NaAlSe2 (C2/c): theory against experiment

Volume
- calculated, DFT-r2SCAN: 25.02 Å³/atom
- calculated, r²SCAN+rVV10: 24.44 Å³/atom
- lab: 24.88 Å³/atom (diffraction)